Calculated properties

A (111) film of Au (about 7 Å thick) was studied in RPBE, where its workfunction equals 5.22 eV.
A two-dimensional crystal of NbSe$_{2}$ (P6$_{3}$/mmc) (1 layer) was studied in SCAN, where its workfunction equals 5.62 eV. Measurements on NbSe2 (P63/mmc) find a work function of 5.9 eV.
Within r²SCAN, the (100) surface of Ti2PtNiSi2 (Pmn21) (5.6 Å film) is found to have a workfunction of 4.55 eV.
TlIn(1 1 0) (Imma) (11.3 Å film) was studied in GGA-PBE, where its workfunction equals 3.59 eV.
Within r²SCAN, the (11-20) surface of Ag2In (R-3m) (7.8 Å film) is found to have a workfunction of 4.14 eV.
Within vdW-DF-cx, the (1 1 1) facet of awaruite (Ni$_{3}$Fe) (6.1 Å film) is found to have a workfunction of 4.84 eV.
IrAl$_{3}$(11-20) (R-3m) (8.6 Å film) was studied in r²SCAN, where its workfunction equals 4.32 eV.
A two-dimensional crystal of HfSnS$_{2}$Se$_{2}$ (P2/m) (2 layers) was studied in MS2, where its workfunction equals 6.10 eV.